Computed values

At the GGA-PBE level, Ac2CdTe4 (Fd-3m) shows a computed band gap of 0.20 eV. At the HSE06 level, AgLuAu2F6 (P-1) shows a computed band gap of 2.44 eV. According to r²SCAN+D4, CNSeI (P2₁, monoclinic) has a computed band gap of 1.64 eV. According to r²SCAN+U, VP₂O₇ (C2/c, monoclinic) has a computed band gap of 2.59 eV. According to r²SCAN+rVV10, Bi₂ZnTiO₆ (bismuth zinc titanate) (I4mm, tetragonal) has a computed band gap of 1.97 eV. At the HSE06 level, LuBiO₂Cl₂ (P4mm, tetragonal) shows a computed band gap of 4.01 eV. At the HSE06 level, LuY2O4F (R-3m) shows a computed band gap of 5.48 eV. At the HSE06 level, BeCr₁₂GeO₂₁ (R3, rhombohedral) shows a computed band gap of 4.05 eV. At the HSE06 level, KAcS₂ (P6₃/mmc, hexagonal) shows a computed band gap of 3.72 eV. In the lab, CuFeO2 (R-3m) shows an optical gap of 1.47 eV (at an unstated temperature). At the HSE06 level, 3R-copper(I) ferrite shows a computed band gap of 1.93 eV. At the HSE06 level, RbAu₂Sb (P6₂22, hexagonal) shows a computed band gap of 1.75 eV. According to an optimally tuned hybrid with spin-orbit coupling, Lu₂MgSe₄ (Fd3̄m, cubic) has a computed band gap of 2.78 eV.